{"formula": "B2 IrAl (110) surface", "case": "slab thickness = 19.0 Å", "xc": "PBE", "calculated band gap [eV]": 0.00}
{"formula": "YScAlN₃", "sg": "Pmmm", "xc": "PBE", "hole mass (harmonic mean over directions) [m_e]": 0.411, "shear modulus (Hill average) [GPa]": 112.9, "Young's modulus (Hill average) [GPa]": 281.3, "highest zone-centre vibration of the computed cell [cm⁻¹]": 689.8}
{"formula": "In₂AlGa₂As₅", "sg": "P1", "xc": "LDA", "mean electron effective mass [m_e]": 0.03}
{"formula": "Ge₄Si", "sg": "C2/m", "case": "point defect V_Ge× (site 4 of 4), 30 atoms per supercell", "xc": "PBE", "largest spin moment on one atom [μB]": 0.000}
{"formula": "GaAlO₃ (100) surface", "sg": "Pmn2₁", "case": "slab thickness = 9.2 Å", "xc": "PBE", "remark": "doubtful: the cells may differ in a second way, such as a distortion that only some of them made, so their differences needn't come from the stated change", "calculated smallest direct gap [eV]": 2.554, "lab value": "GaAlO3 (alloy, R-3c): band gap 6.45 eV (film, XPS energy-loss onset)"}
{"formula": "InAlO₃ (010) surface", "sg": "Cc", "case": "slab thickness = 12.1 Å", "xc": "PBEsol", "mean distance to the nearest neighbour [Å]": 1.813, "distance between the film's outermost nuclei [Å]": 11.21, "shortest distance between two atoms [Å]": 1.705}
{"formula": "Si3C2Ge", "sg": "C2", "case": "(100) surface, 10.2 Å film", "xc": "LDA", "ionization energy [eV]": 5.05}
{"formula": "TaMo (010) surface", "sg": "Cmmm", "case": "slab thickness = 14.0 Å", "xc": "LDA", "work function [eV]": 4.48}